Calculations on La2CoGe (R3m, No. 160) with AM05 yield a near-Fermi-level density of states (DOS, window half-width ≈ 0.2 eV) of 0.973 states/eV per atom and an avg. Fermi velocity vF of 2.014 10⁵ m/s. With r²SCAN+rVV10, we obtain for kagome iron monogermanide a near-Fermi-level density of states (DOS, window half-width ≈ 0.2 eV) of 0.518 states/eV per atom, a spin polarization near the Fermi level of -0.84 % and a maximum atom-resolved spin moment of 2.376 μB. In the lab, it shows an ordered moment of 1.6 μB (single crystal, for Fe, 4.2 K, single-crystal neutron diffraction). With BEEF-vdW, we obtain for Cu3Au-type PdCu3 a near-Fermi-level density of states (DOS, window half-width ≈ 0.2 eV) of 0.337 states/eV per atom, an orientationally averaged unscreened plasma frequency of 7.069 eV and an orientationally averaged ρλ figure of merit of 8.082 10⁻¹⁶ Ω m². With LDA, we obtain for PbHg4S3Se2 (C2/m, No. 12) a near-Fermi-level density of states (DOS, window half-width ≈ 0.2 eV) of 0.206 states/eV per atom.